First-principles data

Within MACE-MPA-0 (machine-learned potential), InS [Pnma, #62] is found to have a mean atomic volume of 23.9 Å3/atom. In the lab, it shows a volume of 23.28 Å³/atom (diffraction).
AlBN2 [R3m] (+1% uniaxial strain along [0001]) was studied in LDA, where its mean atomic volume equals 8.0 Å3/atom.
K5RbS6 [Amm2, #38] (-1.5% biaxial strain in the (100) plane) was studied in r2SCAN+D4, where its mean atomic volume equals 30.3 Å3/atom.
BaEuSn2O6 [P4/mmm, #123] was studied in PBEsol, where its E_form equals -2.29 eV/atom.
Bi4Sb2Te9 [C2/m, #12] (+4.5% biaxial strain in the (001) plane, other dimensions held) was studied in PBE+D3(BJ) (remark: doubtful: the gap is so narrow that the bands may be crossed or inverted), where its theoretical minimum direct energy gap equals 0.075 eV.
Within HSE06@PBE, GeSiN2O [Cm, #8] (+3% uniaxial strain along [010], other dimensions held) is found to have a theoretical energy band gap of 4.62 eV.
A 2D sheet of InTe was studied in HSE06@PBE, where its theoretical energy band gap equals 2.29 eV.
Within r2SCAN, WMoN [R3m, #160] (at 1.5 GPa) is found to have a density of states within about 0.2 eV of the Fermi energy of 0.523 states/eV per atom and a Fermi velocity averaged over the Fermi surface of 4.015 10⁵ m/s.
3C-SiC [F-43m] was studied in GW (G₀W₀@PBE), where its theoretical energy band gap equals 2.13 eV. Measurements on it find a band gap of 2.2 eV (β (cubic, diamond-type)).
Within HSEsol, InSbNi2O6 [R3, #146] is found to have a magnetization M of 0.00 μB/atom.
Cr3Ge [Pm-3m] was studied in PBE, where its mean atomic volume equals 12.3 Å3/atom.
Within PBE, EuZnAlP2 [P21/m, #11] (+2.25% uniaxial strain along [010]) is found to have a mean atomic volume of 20.0 Å3/atom.
TiCo6Ge6 [P6/mmm, #191] (-1.2% biaxial strain in the (11-20) plane) was studied in PBEsol, where its out-of-plane strain normal to (11-20) equals 0.847 %.
Pt2GaSb [Pmn21, #31] (+1.2% biaxial strain in the (001) plane) was studied in TPSS, where its density of states within about 0.2 eV of the Fermi energy equals 0.257 states/eV per atom.
Sn3Mo3C4Ge2 [P3m1, #156] was studied in r2SCAN+rVV10, where its E_form equals 0.55 eV/atom.
Within PBEsol, SiGeO4 [P1, #1] (at 4 GPa) is found to have a direction-averaged hole mass mh (harmonic mean) of 2.302 m0.